DFT-r2SCAN run on Ni5O8 in R-3m, No. 166 finished: formation enthalpy = -0.92 eV per atom
DFT-PBE run on LiRhSn4 in I4/mcm, No. 140 finished: formation enthalpy = -0.35 eV per atom
r²SCAN+rVV10 run on LaNiSi in P4/nmm finished: formation enthalpy = -0.73 eV per atom
DFT-r2SCAN run on lanarkite-type dilead molybdate finished: formation enthalpy = -1.80 eV per atom [measured: formation enthalpy = -1274 kJ/mol (298.15 K, solution calorimetry)]